Relaxed structures from a DFT study of Br on Te's site in Sb2Te3 (R-3m)

They can include metastable forms and reference structures, such as a clean host or a free molecule. Learned potentials proposed many of the starting structures, and made any amorphous part.

A periodic cell (BrSb20Te29, charge +1), relaxed in r2SCAN+rVV10:
50
Lattice="10.7161 -3.7122 0 -4.2864 2.4748 -10.3073 0 14.8487 0" pbc="T T T"
Te -0.009 2.471 -10.305
Sb 2.149 1.249 -8.359
Sb 4.266 4.943 -8.375
Sb 2.173 8.642 -8.354
Sb -2.122 8.658 -8.378
Sb -0.015 12.374 -8.389
Sb -0.01 4.937 -8.336
Sb 6.432 8.646 -8.343
Sb 4.258 12.339 -8.28
Sb -2.107 16.071 -8.266
Sb 6.427 1.298 -8.22
Te 2.121 3.728 -6.652
Te 0 7.448 -6.661
Te 4.275 7.421 -6.654
Te -2.148 11.133 -6.662
Te 2.136 11.166 -6.656
Te 4.243 0.021 -6.595
Te -2.151 3.743 -6.597
Te 6.405 3.721 -6.63
Te 6.41 11.134 -6.616
Te -0.043 14.881 -6.632
Te 6.471 -1.274 -3.685
Te 4.292 2.439 -3.665
Te 0.022 2.475 -3.702
Te 8.577 2.476 -3.655
Te 2.153 6.188 -3.667
Te 6.432 6.162 -3.66
Te 0.027 9.889 -3.688
Te 4.313 9.882 -3.664
Te 8.585 9.865 -3.722
Te 2.188 13.588 -3.72
Sb 8.537 -2.461 -2.053
Sb 0.006 12.312 -2.094
Sb 2.173 1.265 -2.034
Sb 0 4.96 -1.976
Sb 4.259 4.966 -1.969
Sb 6.445 8.675 -1.979
Sb 4.282 12.361 -1.95
Sb 6.441 1.229 -1.934
Sb 8.549 4.95 -1.945
Sb 2.165 8.668 -1.949
Te 8.574 -0.012 -0.01
Te 2.128 3.696 -0.007
Te 6.424 3.71 -0.008
Te 0.001 7.424 -0.005
Te 4.294 7.423 -0.004
Te 8.591 7.438 -0.001
Te 2.14 11.146 -0.001
Te 6.439 11.139 -0.012
Br 0.001 14.844 -0.012

A periodic cell (BrSb20Te29, charge -1), relaxed in r2SCAN+rVV10:
50
Lattice="10.7161 -3.7122 0 -4.2864 2.4748 -10.3073 0 14.8487 0" pbc="T T T"
Te 2.132 6.176 -10.298
Te 6.426 6.196 -10.305
Te -0.042 2.466 -10.232
Sb 2.171 8.655 -8.371
Sb 6.424 8.671 -8.364
Sb -0.077 12.501 -8.389
Sb 2.11 1.197 -8.326
Sb 4.365 4.849 -8.31
Sb 0.109 4.978 -8.326
Sb -2.213 8.619 -8.307
Sb 4.203 12.345 -8.265
Sb 6.7 0.603 -8.143
Sb -2.473 1.693 -8.074
Te 4.276 7.466 -6.682
Te 2.101 11.144 -6.695
Te -2.184 11.166 -6.676
Te 4.315 -0.01 -6.558
Te 2.185 3.727 -6.614
Te 6.397 3.774 -6.619
Te 0.009 7.456 -6.646
Te 6.322 11.173 -6.576
Te 0.055 14.816 -6.623
Te -1.962 3.872 -6.229
Te -0.004 9.796 -3.774
Te 8.53 9.856 -3.819
Te 2.169 13.57 -3.813
Te 6.366 -1.235 -3.734
Te 4.32 2.449 -3.651
Te 0.083 2.451 -3.714
Te 6.405 6.183 -3.678
Te 8.563 2.462 -3.588
Te 2.153 6.195 -3.643
Te 4.27 9.922 -3.649
Sb -0.049 12.284 -2.253
Sb 8.484 -2.478 -2.184
Sb 2.218 1.252 -2.086
Sb 8.512 4.973 -1.987
Sb 6.341 8.616 -1.97
Sb 4.207 12.392 -1.952
Sb -0.001 4.929 -1.948
Sb 4.214 4.932 -1.912
Sb 2.14 8.686 -1.914
Sb 6.459 1.151 -1.803
Br -0.176 14.711 -0.512
Te 8.617 -0.076 -0.021
Te 2.144 3.665 -0.001
Te 4.267 7.446 -0.043
Te 8.568 7.446 -0.025
Te 6.419 11.169 -0.022
Te 2.086 11.251 -0.01

A periodic cell (BrSb20Te29, charge +1), relaxed in r2SCAN+rVV10:
50
Lattice="10.7161 -3.7122 0 -4.2864 2.4748 -10.3073 0 14.8487 0" pbc="T T T"
Te -0.003 2.474 -10.284
Te 4.305 2.475 -10.277
Sb -2.14 8.661 -8.37
Sb 0.002 12.356 -8.361
Sb 4.308 12.36 -8.375
Sb 2.185 1.218 -8.339
Sb 6.439 1.254 -8.321
Sb -0.023 4.94 -8.31
Sb 4.287 4.917 -8.316
Sb 6.385 8.614 -8.322
Sb 2.125 8.721 -8.279
Sb -2.076 16.072 -8.27
Te 6.415 11.124 -6.671
Te 4.301 -0.025 -6.626
Te -2.165 3.711 -6.601
Te 2.133 3.717 -6.625
Te 6.422 3.729 -6.633
Te 4.253 7.45 -6.618
Te -0.022 7.454 -6.626
Te -2.164 11.152 -6.649
Te 2.122 11.174 -6.63
Te -0.006 14.841 -6.622
Te 0.027 2.434 -3.674
Te 4.341 2.467 -3.669
Te 8.575 2.452 -3.678
Te 2.141 6.141 -3.74
Te 6.445 6.179 -3.715
Te 0.021 9.86 -3.746
Te 4.295 9.903 -3.678
Te 8.58 9.906 -3.688
Te 2.17 13.59 -3.687
Br 6.466 -1.21 -3.523
Sb -0.025 12.347 -2.058
Sb 2.182 1.244 -1.998
Sb 0.001 4.947 -2.001
Sb 4.261 4.97 -2.019
Sb 8.58 4.965 -2.033
Sb 2.126 8.629 -2.028
Sb 6.428 8.667 -2.002
Sb 8.701 -2.536 -1.868
Sb 4.187 12.305 -1.878
Sb 6.424 1.388 -1.841
Te 2.147 11.142 -0.072
Te -0.008 14.85 -0.064
Te 2.152 3.704 -0.008
Te 6.434 3.724 -0.037
Te 0.006 7.417 -0.037
Te 4.282 7.425 -0.021
Te 8.579 7.422 -0.036
Te 6.426 11.132 -0.006

A periodic cell (BrSb38Te56, charge +1), relaxed in r2SCAN+rVV10:
95
Lattice="-4.2864 9.8991 -10.3073 -15.0026 3.7122 0 -4.2864 12.3739 10.3073" pbc="T T T"
Sb -12.855 12.404 -8.36
Sb -8.573 12.359 -8.315
Sb -17.118 12.35 -8.246
Te -4.293 7.399 -6.584
Te -10.74 11.143 -6.632
Te -6.45 11.144 -6.582
Te -15.037 11.152 -6.639
Te -17.138 14.858 -6.585
Te -12.863 14.853 -6.626
Te -8.575 14.855 -6.628
Te -10.734 6.176 -3.663
Te -6.429 6.171 -3.672
Te -17.143 9.904 -3.672
Te -12.859 9.905 -3.681
Te -8.585 9.894 -3.679
Te -4.287 9.899 -3.689
Te -14.998 13.616 -3.686
Te -10.709 13.625 -3.683
Te -6.429 13.627 -3.676
Te -17.143 17.318 -3.687
Te -12.859 17.32 -3.676
Te -8.566 17.354 -3.666
Sb -12.82 4.981 -2.06
Sb -8.57 19.761 -2.064
Sb -4.26 4.982 -1.95
Sb -14.999 8.667 -1.971
Sb -6.442 8.667 -1.996
Sb -17.133 12.386 -1.98
Sb -12.859 12.371 -2.002
Sb -8.56 12.39 -1.994
Sb -19.287 16.074 -1.986
Sb -15.004 16.095 -1.981
Sb -17.141 19.796 -1.998
Sb -12.855 19.796 -1.977
Sb -8.55 4.925 -1.947
Sb -10.721 8.686 -1.932
Sb -10.739 16.084 -1.944
Sb -6.4 16.093 -1.936
Br 0 0 -0.001
Te -10.733 3.712 -0.002
Te -6.429 3.71 0.009
Te -2.139 3.698 0
Te -12.868 7.413 -0.003
Te -8.578 7.422 0.004
Te -4.29 7.428 -0.002
Te -15.002 11.142 -0.007
Te -10.72 11.139 -0.001
Te -6.428 11.132 -0.004
Te -12.856 14.847 0.002
Te -8.573 14.844 0.007
Te -17.147 14.854 0.005
Te -19.285 18.559 0.003
Te -14.998 18.564 -0.004
Te -10.708 18.572 0.003
Te -21.437 22.288 0.001
Te -17.147 22.276 -0.009
Te -12.842 22.274 0.003
Sb -17.176 9.893 1.937
Sb -12.836 9.902 1.945
Sb -12.855 17.299 1.933
Sb -15.025 21.06 1.948
Sb -10.72 6.191 1.978
Sb -6.434 6.19 1.998
Sb -8.571 9.891 1.982
Sb -4.288 9.912 1.987
Sb -15.015 13.596 1.995
Sb -10.716 13.615 2.003
Sb -6.442 13.6 1.981
Sb -17.133 17.319 1.996
Sb -8.576 17.319 1.972
Sb -19.316 21.004 1.951
Sb -15.006 6.225 2.066
Sb -10.755 21.005 2.06
Te -15.009 8.632 3.667
Te -10.716 8.667 3.676
Te -6.432 8.668 3.688
Te -17.147 12.358 3.677
Te -12.866 12.36 3.684
Te -8.577 12.37 3.687
Te -19.288 16.087 3.69
Te -14.991 16.092 3.68
Te -10.716 16.081 3.681
Te -6.432 16.081 3.673
Te -17.147 19.815 3.672
Te -12.841 19.809 3.663
Te -15.001 11.131 6.628
Te -10.712 11.133 6.626
Te -6.437 11.128 6.585
Te -17.125 14.842 6.582
Te -12.836 14.843 6.632
Te -8.538 14.834 6.64
Te -19.283 18.586 6.584
Sb -6.457 13.636 8.247
Sb -15.002 13.627 8.316
Sb -10.72 13.582 8.36

A periodic cell (BrSb38Te56, charge -1), relaxed in r2SCAN+rVV10:
95
Lattice="-4.2864 9.8991 -10.3073 -15.0026 3.7122 0 -4.2864 12.3739 10.3073" pbc="T T T"
Sb -8.55 12.364 -8.38
Sb -12.946 12.363 -8.277
Sb -6.476 8.63 -8.181
Sb -17.592 12.82 -8.097
Sb -19.111 15.45 -8.101
Te -10.683 11.148 -6.683
Te -14.942 11.11 -6.586
Te -8.516 14.806 -6.648
Te -12.824 14.86 -6.626
Te -4.362 7.429 -6.515
Te -6.442 11.069 -6.512
Te -16.97 14.944 -6.263
Te -8.554 17.256 -3.756
Te -10.696 6.202 -3.656
Te -17.116 9.9 -3.657
Te -12.8 9.873 -3.656
Te -4.271 9.897 -3.667
Te -14.951 13.581 -3.667
Te -10.697 13.596 -3.685
Te -6.407 13.651 -3.653
Te -12.855 17.318 -3.697
Te -17.15 17.391 -3.668
Te -6.447 6.163 -3.612
Te -8.588 9.882 -3.632
Sb -8.58 19.733 -2.203
Sb -12.821 4.982 -2.097
Sb -6.388 8.637 -2.018
Sb -15.006 8.656 -1.969
Sb -12.816 12.333 -1.988
Sb -8.55 12.342 -1.995
Sb -17.13 12.365 -1.962
Sb -15.008 16.096 -1.994
Sb -10.722 16.09 -1.992
Sb -19.317 16.151 -1.955
Sb -12.857 19.815 -2.019
Sb -17.155 19.859 -1.989
Sb -8.615 4.921 -1.887
Sb -4.231 4.925 -1.869
Sb -6.421 16.187 -1.883
Sb -10.783 8.659 -1.838
Te -14.992 18.586 -0.059
Te -10.693 18.597 -0.06
Te -12.812 22.282 -0.057
Te -2.063 3.63 -0.045
Te -10.797 3.734 0.032
Te -6.388 3.699 0.017
Te -12.879 7.368 0.023
Te -4.257 7.421 -0.012
Te -14.971 11.12 -0.01
Te -10.689 11.146 0.012
Te -6.411 11.161 0.003
Te -12.846 14.85 -0.033
Te -17.127 14.855 -0.009
Te -8.559 14.893 0.009
Te -19.277 18.596 -0.028
Te -17.155 22.328 -0.018
Te -21.469 22.396 -0.021
Te -8.556 7.424 0.074
Sb -10.643 6.219 1.932
Sb -15.012 13.607 1.948
Sb -6.415 13.632 1.929
Sb -12.839 17.311 1.854
Sb -8.55 17.344 1.891
Sb -15.017 21.091 1.883
Sb -6.38 6.174 1.986
Sb -17.051 9.811 1.974
Sb -12.912 9.842 2.034
Sb -8.572 9.93 1.984
Sb -4.259 9.895 1.966
Sb -10.729 13.625 1.995
Sb -17.127 17.346 1.958
Sb -19.317 21.154 2.004
Te -17.128 12.356 3.632
Te -14.971 16.113 3.619
Te -10.72 16.127 3.617
Te -6.434 16.137 3.645
Te -17.119 19.833 3.614
Te -12.886 19.799 3.63
Te -14.994 8.712 3.702
Te -10.685 8.682 3.686
Te -6.393 8.659 3.671
Te -12.848 12.4 3.667
Te -8.557 12.423 3.669
Te -19.263 16.107 3.652
Te -6.468 11.118 6.475
Te -17.105 14.852 6.525
Te -19.268 18.619 6.524
Te -15.006 11.197 6.639
Te -10.72 11.168 6.604
Te -8.636 14.915 6.556
Te -12.852 14.888 6.652
Sb -6.495 13.663 8.103
Sb -15.016 13.643 8.319
Sb -10.701 13.622 8.34
Br -4.434 12.301 9.749

A periodic cell (BrSb20Te29, charge +1), relaxed in HSE06:
50
Lattice="10.7161 -3.7122 0 -4.2864 2.4748 -10.3073 0 14.8487 0" pbc="T T T"
Te 0 2.474 -10.306
Sb 2.154 1.251 -8.37
Sb 4.264 4.941 -8.381
Sb 2.179 8.634 -8.359
Sb 6.432 8.641 -8.351
Sb -2.11 8.659 -8.385
Sb -0.017 12.368 -8.396
Sb -0.009 4.939 -8.342
Sb 4.259 12.331 -8.281
Sb -2.107 16.064 -8.268
Sb 6.426 1.292 -8.227
Te 2.12 3.726 -6.682
Te 6.41 3.698 -6.668
Te 0.003 7.442 -6.688
Te 4.281 7.419 -6.679
Te -2.15 11.128 -6.693
Te 2.154 11.158 -6.685
Te -0.05 14.886 -6.668
Te 4.25 0.015 -6.626
Te -2.148 3.742 -6.624
Te 6.409 11.122 -6.641
Te 6.48 -1.278 -3.651
Te 0.02 2.487 -3.675
Te 0.022 9.911 -3.653
Te 8.577 9.868 -3.691
Te 2.181 13.594 -3.688
Te 4.277 2.448 -3.633
Te 8.583 2.479 -3.628
Te 2.149 6.188 -3.641
Te 6.427 6.166 -3.63
Te 4.311 9.885 -3.635
Sb 0.005 12.318 -2.09
Sb 8.539 -2.455 -2.048
Sb 2.172 1.276 -2.035
Sb -0.002 4.965 -1.967
Sb 4.252 4.974 -1.963
Sb 6.439 8.673 -1.974
Sb 6.449 1.237 -1.924
Sb 8.54 4.949 -1.938
Sb 2.167 8.668 -1.944
Sb 4.278 12.358 -1.942
Te 8.569 -0.005 -0.011
Te 2.131 3.704 -0.009
Te 6.427 3.711 -0.008
Te 0.001 7.423 -0.005
Te 4.29 7.423 -0.004
Te 8.586 7.431 -0.001
Te 2.148 11.138 0
Te 6.432 11.134 -0.014
Br 0.002 14.845 -0.01

A periodic cell (BrSb20Te29, charge -1), relaxed in HSE06:
50
Lattice="10.7161 -3.7122 0 -4.2864 2.4748 -10.3073 0 14.8487 0" pbc="T T T"
Te -2.161 13.689 -10.304
Te -0.031 2.464 -10.233
Sb 2.06 1.179 -8.356
Sb 0.136 4.992 -8.368
Sb 2.207 8.668 -8.377
Sb 6.422 8.652 -8.412
Sb -0.098 12.51 -8.4
Sb 4.365 4.863 -8.317
Sb -2.216 8.617 -8.323
Sb 4.22 12.313 -8.203
Sb 6.654 0.551 -8.119
Sb -2.523 1.727 -8.035
Te 2.175 3.744 -6.662
Te 0.018 7.455 -6.703
Te 4.287 7.464 -6.719
Te 2.12 11.107 -6.695
Te -2.162 11.164 -6.727
Te 4.296 -0.039 -6.569
Te 6.403 3.812 -6.648
Te 6.343 11.17 -6.568
Te 0.08 14.796 -6.627
Te -1.99 3.884 -6.233
Te 0.002 9.808 -3.753
Te 8.55 9.871 -3.791
Te 2.201 13.54 -3.792
Te 6.381 -1.236 -3.68
Te 0.046 2.455 -3.705
Te 4.292 2.452 -3.659
Te 8.54 2.485 -3.571
Te 2.137 6.206 -3.62
Te 6.407 6.205 -3.634
Te 4.298 9.91 -3.599
Sb -0.032 12.311 -2.292
Sb 8.474 -2.49 -2.138
Sb 2.193 1.271 -2.14
Sb 8.523 4.989 -2.01
Sb -0.017 4.94 -1.949
Sb 4.155 4.918 -1.906
Sb 6.349 8.597 -1.936
Sb 2.154 8.685 -1.881
Sb 4.248 12.374 -1.923
Sb 6.446 1.154 -1.77
Br -0.141 14.704 -0.519
Te 4.274 7.437 -0.062
Te 8.6 -0.039 -0.038
Te 2.115 3.669 -0.046
Te 6.402 3.71 -0.002
Te -0.002 7.443 -0.002
Te 8.594 7.44 -0.002
Te 6.434 11.172 -0.013

A periodic cell (BrSb20Te29, net moment 1 μB), relaxed in HSE06:
50
Lattice="10.7161 -3.7122 0 -4.2864 2.4748 -10.3073 0 14.8487 0" pbc="T T T"
Te -0.003 2.473 -10.302
Te -2.141 13.621 -10.303
Sb 2.153 1.247 -8.377
Sb -0.002 4.939 -8.35
Sb 4.271 4.939 -8.384
Sb 2.181 8.638 -8.367
Sb 6.429 8.644 -8.358
Sb -2.11 8.662 -8.39
Sb -0.017 12.369 -8.405
Sb 4.256 12.33 -8.277
Sb -2.104 16.071 -8.274
Sb 6.431 1.289 -8.233
Te 2.121 3.726 -6.695
Te 6.408 3.697 -6.681
Te 0.004 7.45 -6.7
Te 4.277 7.413 -6.692
Te -2.149 11.128 -6.705
Te 6.407 11.119 -6.651
Te 2.149 11.159 -6.697
Te -0.056 14.887 -6.683
Te 4.245 0.019 -6.636
Te -2.15 3.748 -6.638
Te 0.025 2.489 -3.666
Te 8.582 9.862 -3.68
Te 2.186 13.59 -3.681
Te 6.486 -1.279 -3.634
Te 4.282 2.448 -3.622
Te 8.58 2.48 -3.615
Te 2.153 6.195 -3.628
Te 6.426 6.159 -3.618
Te 0.023 9.911 -3.637
Te 4.311 9.883 -3.622
Sb 0 12.321 -2.085
Sb 8.535 -2.462 -2.043
Sb 2.175 1.276 -2.04
Sb 0.001 4.963 -1.96
Sb 4.249 4.971 -1.954
Sb 6.434 8.671 -1.967
Sb 6.448 1.238 -1.915
Sb 8.539 4.946 -1.93
Sb 2.16 8.67 -1.938
Sb 4.278 12.362 -1.938
Te 8.572 -0.013 -0.016
Te 2.128 3.699 -0.009
Te 6.424 3.708 -0.006
Te 0 7.423 -0.006
Te 4.292 7.425 -0.006
Te 8.59 7.435 -0.002
Te 6.434 11.135 -0.016
Br 0.001 14.846 -0.008

A periodic cell (BrSb20Te29, charge +1), relaxed in DD-RSH-CAM:
50
Lattice="10.7161 -3.7122 0 -4.2864 2.4748 -10.3073 0 14.8487 0" pbc="T T T"
Te -0.004 2.474 -10.305
Sb 2.153 1.25 -8.362
Sb 4.265 4.941 -8.373
Sb 2.177 8.636 -8.352
Sb -2.113 8.659 -8.378
Sb -0.016 12.37 -8.388
Sb -0.009 4.94 -8.335
Sb 6.432 8.643 -8.343
Sb 4.258 12.333 -8.274
Sb -2.107 16.066 -8.261
Sb 6.425 1.295 -8.218
Te 2.119 3.726 -6.651
Te 0.001 7.444 -6.656
Te -2.151 11.129 -6.661
Te 2.147 11.159 -6.652
Te 4.246 0.016 -6.592
Te -2.15 3.743 -6.591
Te 6.408 3.707 -6.633
Te 4.281 7.419 -6.649
Te 6.407 11.124 -6.61
Te -0.047 14.886 -6.634
Te 6.477 -1.277 -3.685
Te 4.284 2.447 -3.666
Te 0.021 2.485 -3.706
Te 8.583 2.479 -3.66
Te 2.15 6.187 -3.671
Te 6.43 6.165 -3.663
Te 0.023 9.902 -3.688
Te 4.312 9.885 -3.667
Te 8.579 9.867 -3.724
Te 2.185 13.593 -3.722
Sb 8.539 -2.457 -2.056
Sb 0.006 12.314 -2.099
Sb 2.172 1.274 -2.042
Sb -0.002 4.963 -1.974
Sb 4.254 4.971 -1.97
Sb 2.166 8.668 -1.951
Sb 6.44 8.671 -1.981
Sb 4.28 12.358 -1.95
Sb 6.448 1.236 -1.933
Sb 8.542 4.949 -1.945
Te 8.573 -0.008 -0.011
Te 2.13 3.702 -0.009
Te 6.424 3.711 -0.008
Te 0.001 7.423 -0.005
Te 4.292 7.423 -0.005
Te 8.588 7.433 -0.001
Te 2.144 11.14 0
Te 6.435 11.135 -0.014
Br 0.001 14.845 -0.01

A periodic cell (BrSb20Te29, charge -1), relaxed in DD-RSH-CAM:
50
Lattice="10.7161 -3.7122 0 -4.2864 2.4748 -10.3073 0 14.8487 0" pbc="T T T"
Te 2.127 6.181 -10.306
Te 6.424 6.2 -10.306
Te -0.04 2.466 -10.23
Sb 2.185 8.665 -8.372
Sb 6.423 8.671 -8.383
Sb -0.082 12.501 -8.388
Sb 2.098 1.189 -8.327
Sb 4.367 4.854 -8.309
Sb 0.109 4.976 -8.341
Sb -2.211 8.614 -8.319
Sb 4.223 12.341 -8.239
Sb 6.671 0.597 -8.145
Sb -2.472 1.702 -8.072
Te 0.012 7.455 -6.67
Te 4.278 7.46 -6.701
Te 2.106 11.142 -6.69
Te -2.178 11.161 -6.694
Te 4.3 -0.016 -6.553
Te 2.174 3.728 -6.628
Te 6.405 3.769 -6.628
Te 6.34 11.176 -6.567
Te 0.049 14.822 -6.611
Te -1.975 3.875 -6.23
Te 0 9.792 -3.772
Te 8.53 9.863 -3.811
Te 2.19 13.555 -3.82
Te 6.372 -1.232 -3.715
Te 4.314 2.442 -3.661
Te 0.052 2.457 -3.72
Te 6.403 6.189 -3.654
Te 8.554 2.469 -3.587
Te 2.144 6.201 -3.631
Te 4.282 9.923 -3.635
Sb -0.035 12.297 -2.273
Sb 8.478 -2.485 -2.155
Sb 2.201 1.255 -2.113
Sb 8.516 4.977 -1.986
Sb 6.352 8.622 -1.956
Sb -0.007 4.931 -1.941
Sb 4.198 4.925 -1.912
Sb 2.147 8.691 -1.9
Sb 4.224 12.387 -1.945
Sb 6.453 1.159 -1.798
Br -0.153 14.703 -0.521
Te 8.613 -0.069 -0.019
Te 2.122 3.652 -0.016
Te 4.269 7.439 -0.042
Te 8.584 7.453 -0.011
Te 2.101 11.235 -0.01
Te 6.422 11.169 -0.017

A periodic cell (BrSb20Te29, net moment 1 μB), relaxed in DD-RSH-CAM:
50
Lattice="10.7161 -3.7122 0 -4.2864 2.4748 -10.3073 0 14.8487 0" pbc="T T T"
Te -0.006 2.473 -10.302
Te -2.145 13.623 -10.304
Sb 2.151 1.246 -8.368
Sb 4.27 4.94 -8.377
Sb 2.179 8.64 -8.36
Sb 6.429 8.645 -8.35
Sb -2.113 8.661 -8.382
Sb -0.016 12.371 -8.396
Sb -0.003 4.941 -8.343
Sb 4.256 12.333 -8.27
Sb -2.106 16.073 -8.267
Sb 6.43 1.29 -8.224
Te 2.12 3.725 -6.664
Te 4.276 7.413 -6.662
Te 0.002 7.45 -6.667
Te -2.149 11.128 -6.673
Te 2.143 11.158 -6.665
Te 4.242 0.019 -6.602
Te -2.152 3.746 -6.605
Te 6.406 3.706 -6.646
Te 6.405 11.12 -6.619
Te -0.052 14.885 -6.65
Te 6.482 -1.277 -3.667
Te 4.288 2.449 -3.654
Te 0.026 2.488 -3.698
Te 2.154 6.195 -3.658
Te 6.428 6.159 -3.652
Te 0.025 9.903 -3.672
Te 4.312 9.884 -3.653
Te 8.583 9.863 -3.713
Te 2.189 13.591 -3.715
Te 8.58 2.481 -3.647
Sb 8.537 -2.464 -2.05
Sb 0.002 12.319 -2.093
Sb 2.175 1.274 -2.047
Sb 0.001 4.962 -1.968
Sb 4.251 4.968 -1.962
Sb 6.435 8.669 -1.975
Sb 6.447 1.236 -1.924
Sb 8.543 4.947 -1.938
Sb 2.16 8.669 -1.945
Sb 4.28 12.363 -1.946
Te 8.576 -0.015 -0.015
Te 2.127 3.697 -0.009
Te 6.422 3.709 -0.006
Te 0 7.423 -0.006
Te 4.294 7.425 -0.006
Te 8.591 7.437 -0.003
Te 6.437 11.135 -0.016
Br 0.001 14.846 -0.008
